{"formula": "Ir1 O3", "sg": "R-3c", "xc": "r2SCAN meta-GGA", "formation energy [eV per atom]": -0.61}
{"formula": "Zr4MnCu", "sg": "I422", "case": "(332) surface", "xc": "r2SCAN meta-GGA", "surface energy [J/m²]": 1.70}
{"formula": "CaSnSiO5", "sg": "C2/c", "xc": "r2SCAN meta-GGA", "volume [Å³ per atom]": 12.2, "observed": "volume = 12.17 Å³/atom (diffraction)"}
{"formula": "Zr4CuAl", "sg": "I422", "xc": "r2SCAN meta-GGA", "density [g/cm³]": 6.32, "energy above competing phases [meV/atom]": 28, "cohesive energy [eV/atom]": 5.28, "states at Fermi level [per eV per atom]": 0.68}
{"formula": "N6 Sc8 Zr1", "sg": "R-3", "xc": "DFT-LDA", "density [g/cm³]": 4.38, "energy above competing phases [meV/atom]": 4, "states at Fermi level [per eV per atom]": 0.32}
{"formula": "B12 U1", "sg": "Fm-3m", "case": "compare: elements", "xc": "DFT (PBEsol)", "volume in PBEsol [Å³ per atom]": 7.82, "formation energy in PBEsol [eV per atom]": -0.268, "largest moment on an atom in PBEsol [μB]": 0.00, "observed": "volume = 8.01 Å³/atom (diffraction), formation enthalpy = -103.5 kcal/mol (298 K)"}
{"formula": "Al7 Bi1 Cu4 O16", "sg": "P2/m", "xc": "r²SCAN+U", "largest atomic moment [μB]": 0.72, "magnetisation [T]": 0.00, "lead of parallel spins over the best other order [meV per magnetic atom]": -8}
{"formula": "Ca1 O4 Y2", "sg": "Fd-3m", "xc": "r²SCAN+U, at the ground state's structure", "estimated depth of Ce³⁺'s 5d level below the conduction band [eV]": 0.39}
{"formula": "TiSnSe3", "sg": "Pnma", "case": "(001) surface", "xc": "r²SCAN+rVV10", "surface energy [J/m²]": 0.24}
{"formula": "C1 Hf2 N4", "sg": "P-3m1", "xc": "HISS", "computed band gap by HISS [eV]": 4.09, "computed excess of the least direct gap over the band gap by HISS [eV]": 0.35}
{"formula": "Ba1 Cu3 Se3", "sg": "Pm-3n", "xc": "r²SCAN+rVV10", "bulk modulus [GPa]": 69}
{"formula": "NaPtCu", "sg": "Imma", "xc": "r²SCAN+rVV10", "density [g/cm³]": 9.73, "energy above competing phases [meV/atom]": -7, "cohesive energy [eV/atom]": 4.01, "states at Fermi level [per eV per atom]": 0.36}
{"formula": "B1 C1 Mo2", "sg": "Cmcm", "case": "neutral vacant carbon site, C-rich growth conditions", "xc": "r2SCAN meta-GGA", "formation energy [eV]": -0.02}
{"formula": "Sc12Co5In", "sg": "Immm", "xc": "r2SCAN meta-GGA", "shear modulus [GPa]": 39, "Young's modulus [GPa]": 100}
{"formula": "O6 U1 V2", "sg": "P-1", "xc": "r²SCAN+U", "free energy of adsorbed OH [eV]": 0.27}
{"formula": "Cu1 Rh3 Sr2", "sg": "R-3m", "xc": "r2SCAN meta-GGA", "mean energy of a set of vacancies [eV]": 1.27}